| Formula | Space group | System | observed | Functional | Remark | Volume [Å³ per atom] |
|---|---|---|---|---|---|---|
| Ag4Cd2SiGeS8 | Pm | -2% biaxial strain in the (001) plane | - | SevenNet-0 (machine-learned potential) | - | 23 |
| ReNi$_{4}$ | I4/m | - | - | r2SCAN meta-GGA | - | 11 |
| Au4MnTe4 | I-42m | - | - | HSE06 hybrid DFT | - | 28 |
| L12 Pt$_{3}$Ag | - | ε_[111] = +1.5%, uniaxial | unstrained Pt3Ag (Pm-3m): volume = 14.83 Å³/atom (diffraction) | r2SCAN meta-GGA | - | 16 |
| Y$_{3}$ScPt$_{4}$Ag$_{4}$ | Cm | - | - | PET-MAD-S 1.6 (machine-learned potential) | - | 20 |
| A15 Ti$_{3}$Sb | - | (001) in-plane biaxial strain of -1.6% | unstrained Ti3Sb (Pm-3n): volume = 17.76 Å³/atom (diffraction) | PET-OMat-S (machine-learned potential) | - | 17 |
| TiV5 | Cmmm | - | - | rev-vdW-DF2 | - | 14 |
| Mg$_{3}$Zn$_{3}$S$_{2}$Se$_{4}$ | P3m1 | under an applied pressure of 2 GPa | - | HSE06 hybrid DFT | - | 23 |
| hexagonal Lu$_{2}$O$_{3}$ | - | - | Lu2O3 (I213): volume = 13.94 Å³/atom (diffraction) | MACE-MPA-0 (machine-learned potential) | - | 13 |
| C$_{16}$H$_{8}$N$_{2}$ | P-1 | - | volume = 10.38 Å³/atom (103 K, diffraction) | PET-OMat-S+D3(BJ) (machine-learned potential) | - | 10 |
| Co$_{9}$AgCu$_{2}$ | P-1 | P-1 ordered phase, 50% dissimilar pairs | - | DFT (PBEsol) | - | 11 |
| HfMoZr$_{4}$N$_{6}$ | Pm | ε_[001] = +2.4%, uniaxial | - | r2SCAN+rVV10 | - | 12 |
| FrCs$_{3}$H$_{4}$O$_{4}$ | P1 | P1 ordered phase, 50% dissimilar pairs | - | r2SCAN meta-GGA | - | 19 |
| FeCoMnNi | P2/m | - | - | SevenNet-l3i5 (machine-learned potential) | not the ground state | 11 |
| ordered Hg$_{0.2}$Zn$_{0.8}$Te | R3m | ε_[0001] = +2%, uniaxial | - | PET-MAD-S 1.6 (machine-learned potential) | - | 30 |
| WMo2 | P-1 | at 5 GPa | - | EAM (force field) | - | 16 |
| Ir3PtCu | R3m | at 2.5 GPa | - | r2SCAN meta-GGA | - | 14 |
| A15 V$_{3}$Sn | - | ε_[111] = -1.2%, uniaxial | unstrained V3Sn (Pm-3n): volume = 15.23 Å³/atom (diffraction) | BEEF-vdW | - | 15 |
| PbCd$_{3}$S$_{4}$ | Cm | - | - | r2SCAN meta-GGA | - | 27 |
| ScSb | P6$_{3}$/mmc | input structure: wurtzite (B4) | ScSb (Fm-3m): volume = 24.87 Å³/atom (diffraction) | HISS | - | 31 |
| Nb$_{3}$TiSi$_{2}$Sn$_{2}$ | P-6m2 | - | - | DFT (PBEsol) | - | 19 |
| Y3PdZn2 | P4/mmm | -2.4% uniaxial strain along [001] | - | r2SCAN meta-GGA | - | 22 |
| Zn$_{6}$Hg$_{2}$S$_{6}$TeSe | Imm2 | - | - | PET-OMat-S (machine-learned potential) | - | 23 |
| Fe$_{14}$AlSn | Cmmm | (010) in-plane biaxial strain of +1% | - | CHGNet 0.3.0 (machine-learned potential) | - | 12 |
| SbO$_{2}$IF$_{8}$ | P2$_{1}$/c | under an applied pressure of 4 GPa | SbO2IF8 (P21/c) at ambient pressure: volume = 14.60 Å³/atom (diffraction) | r2SCAN+D3(BJ) | - | 12 |
| Sc$_{4}$PdNi$_{3}$ | R-3m | (0001) in-plane biaxial strain of -3% | - | SOGGA | - | 15 |
| MgCdSe2 | Amm2 | -0.5% biaxial strain in the (100) plane | - | vdW-DF-cx | - | 28 |
| Ba$_{2}$SnIn | Cm | ε_[100] = -3%, uniaxial | - | r2SCAN meta-GGA | - | 47 |
| K$_{2}$SrTa$_{2}$O$_{7}$ | I4/mmm | - | volume = 14.42 Å³/atom (diffraction) | HSE06 hybrid DFT | - | 14 |
| V$_{5}$S$_{4}$ | I4/m | (100) in-plane biaxial strain of -1.2% | unstrained V5S4 (I4/m): volume = 14.47 Å³/atom (diffraction) | MACE-MPA-0 (machine-learned potential) | - | 14 |
| Sn$_{3}$Cl$_{2}$Br$_{4}$ | P-3m1 | - | - | rVV10 | - | 33 |
| Pd$_{4}$Ir$_{4}$Si$_{3}$Ge | I4mm | - | - | HSE06 hybrid DFT | - | 15 |